{"formula": "cubic BCr6W6", "sg": "Fd-3m", "xc": "DFT (PBE)", "lattice constant a [angstrom]": 11.17}
{"formula": "rocksalt tin arsenide", "sg": "Fm-3m", "xc": "DFT (PBE)", "lattice constant a [angstrom]": 5.806, "theoretical density [g cm⁻³]": 6.571, "mean nearest-neighbor separation [angstrom]": 2.903, "measured": "a = 5.723 Å (NaCl-type, X-ray powder diffraction)"}
{"formula": "tetragonal AlO6Sb2Ti", "sg": "I4/m", "case": "P = 12 GPa", "xc": "DFT-LDA", "lattice constant a [angstrom]": 5.173, "c [angstrom]": 7.645, "theoretical density [g cm⁻³]": 6.727, "mean nearest-neighbor separation [angstrom]": 1.963, "mean Sb-site bond distance (CN = 8) [angstrom]": 2.468}
{"formula": "Li2Ag4CoO4", "sg": "P42/nmc", "xc": "PBE+U", "lattice constant a [angstrom]": 7.333, "c [angstrom]": 5.191}
{"formula": "tetragonal lead hafnate", "sg": "I4/m", "case": "+3% (001) biaxial strain", "xc": "DFT (PBEsol)", "lattice constant a [angstrom]": 13.37, "c [angstrom]": 3.896, "theoretical density [g cm⁻³]": 8.268, "mean nearest-neighbor separation [angstrom]": 2.017, "d_min(O–first shell) [angstrom]": 1.925, "longest O–neighbour distance in the first coordination sphere [angstrom]": 2.043}
{"formula": "orthorhombic lanthanum chromium triantimonide", "sg": "Pbcm", "xc": "DFT (PBE)", "lattice constant a [angstrom]": 13.33, "cell parameter along the b axis [angstrom]": 6.295, "c [angstrom]": 6.181, "theoretical density [g cm⁻³]": 7.120, "mean nearest-neighbor separation [angstrom]": 2.921, "measured": "a = 13.266, b = 6.188, c = 6.1 Å (orthorhombic Pbcm, on the paper's own axes)"}
{"formula": "Mg2HgZn3S6", "sg": "P3m1", "xc": "r2SCAN meta-GGA", "lattice constant a [angstrom]": 3.923, "c [angstrom]": 19.42, "theoretical density [g cm⁻³]": 4.091, "mean nearest-neighbor separation [angstrom]": 2.378}
{"formula": "orthorhombic CuS3Ta", "sg": "Pnma", "case": "+0.5% (001) biaxial strain", "xc": "r2SCAN meta-GGA", "lattice constant a [angstrom]": 9.600, "cell parameter along the b axis [angstrom]": 3.531, "c [angstrom]": 11.82, "theoretical density [g cm⁻³]": 5.649, "mean nearest-neighbor separation [angstrom]": 2.278, "d_min(S–first shell) [angstrom]": 2.270, "measured": "CuS3Ta (Pnma): a = 9.49, b = 3.53, c = 11.82 Å (diffraction, on the paper's own axes)"}
{"formula": "MoSi3C4", "sg": "P3m1", "xc": "DFT (PBE)", "lattice constant a [angstrom]": 3.109, "c [angstrom]": 10.64, "theoretical density [g cm⁻³]": 4.254, "mean nearest-neighbor separation [angstrom]": 1.914}
{"formula": "rhombohedral cesium oxide", "sg": "R-3m", "xc": "DFT (PBE)", "lattice constant a [angstrom]": 4.264, "c [angstrom]": 22.43, "theoretical density [g cm⁻³]": 3.975, "mean nearest-neighbor separation [angstrom]": 2.893, "d_min(O–first shell) [angstrom]": 2.893, "longest O–neighbour distance in the first coordination sphere [angstrom]": 2.893, "measured": "a = 4.256, c = 18.99 Å (X-ray powder diffraction), density = 4.65 g/cm³ (hexagonal, 298 K)"}
{"formula": "Hf2ZrV", "sg": "Imm2", "case": "-0.5% biaxial strain in the (001) plane", "xc": "DFT (PBE)", "lattice constant a [angstrom]": 3.364, "cell parameter along the b axis [angstrom]": 9.794, "c [angstrom]": 4.972, "theoretical density [g cm⁻³]": 10.12, "mean nearest-neighbor separation [angstrom]": 2.801, "d_min(Hf–first shell) [angstrom]": 2.783}
{"formula": "H3TeCCl3", "sg": "P21/c", "case": "+2% uniaxial strain along [010]", "xc": "r²SCAN+D3(BJ)", "remark": "doubtful", "lattice constant a [angstrom]": 10.14, "measured": "H3TeCCl3 (P21/c): a = 10.307 Å (crystal structure determination, on the paper's own axes)"}
{"formula": "VMoSSeTe2", "sg": "P3m1", "case": "at 1 GPa", "xc": "PBE+D3(BJ)", "lattice constant a [angstrom]": 3.349, "c [angstrom]": 25.31, "theoretical density [g cm⁻³]": 6.932, "mean nearest-neighbor separation [angstrom]": 2.522, "d_min(Mo–first shell) [angstrom]": 2.419, "longest Mo–neighbour distance in the first coordination sphere [angstrom]": 2.715}
{"formula": "trigonal ordered Cd0.5Zn0.5S0.5Se0.5", "sg": "P3m1", "case": "+1% (0001) biaxial strain", "xc": "DFT (PBE)", "lattice constant a [angstrom]": 4.161, "c [angstrom]": 6.712, "theoretical density [g cm⁻³]": 4.765, "mean nearest-neighbor separation [angstrom]": 2.450, "d_min(S–first shell) [angstrom]": 2.357, "longest S–neighbour distance in the first coordination sphere [angstrom]": 2.560}
{"formula": "tetragonal ordered Hf0.5Ti0.5Sn0.5Si0.5O4", "sg": "I-4m2", "xc": "DFT (PBEsol)", "lattice constant a [angstrom]": 6.497, "c [angstrom]": 6.441, "theoretical density [g cm⁻³]": 6.121, "mean nearest-neighbor separation [angstrom]": 1.818, "d_min(O–first shell) [angstrom]": 1.638, "longest O–neighbour distance in the first coordination sphere [angstrom]": 1.924}
{"formula": "trigonal Bi2SbSe3", "sg": "P3m1", "xc": "PBE+D3(BJ)", "lattice constant a [angstrom]": 4.182, "c [angstrom]": 22.45, "theoretical density [g cm⁻³]": 7.586, "mean nearest-neighbor separation [angstrom]": 2.909, "d_min(Bi–first shell) [angstrom]": 2.871, "longest Bi–neighbour distance in the first coordination sphere [angstrom]": 3.071}